Compound, Space group, Functional, Volume at 300 K with vibrations by r2SCAN [Å³ per atom], measured
KB6, Pm-3m, "r2SCAN, at 300 K with vibrations", 10.81, -
MgBe4S5, I-4, "r2SCAN, at 300 K with vibrations", 16.06, -
trigonal Li2ZrF6, -, "r2SCAN, at 300 K with vibrations", 11.26, volume = 11.09 Å³/atom (diffraction)
SmNbO4, C2/c, "r2SCAN, at 300 K with vibrations", 13.12, -
AlB2-type DyGa2, -, "r2SCAN, at 300 K with vibrations", 20.84, volume = 20.70 Å³/atom (diffraction)
skutterudite LaOs4P12, -, "r2SCAN, at 300 K with vibrations", 15.82, -
SrHF, P-62m, "r2SCAN, at 300 K with vibrations", 14.60, -
DyPdGa, Pnma, "r2SCAN, at 300 K with vibrations", 19.62, -
ZrBeSi, I41md, "r2SCAN, at 300 K with vibrations", 14.73, -
MoP3, Pnma, "r2SCAN, at 300 K with vibrations", 16.28, -
Ca2Pb, Pnma, "r2SCAN, at 300 K with vibrations", 33.14, -
K4OBr2, C2/m, "r2SCAN, at 300 K with vibrations", 30.61, K4OBr2 (I4/mmm): volume = 31.25 Å³/atom (diffraction)
MoCoB4, P-6m2, "r2SCAN, at 300 K with vibrations", 8.71, -
antifluorite Mg2C, -, "r2SCAN, at 300 K with vibrations", 13.53, -
Tm3ScNi8Sn4, P-6m2, "r2SCAN, at 300 K with vibrations", 16.83, -
TcSb, P6_3/mmc, "r2SCAN, at 300 K with vibrations", 20.16, -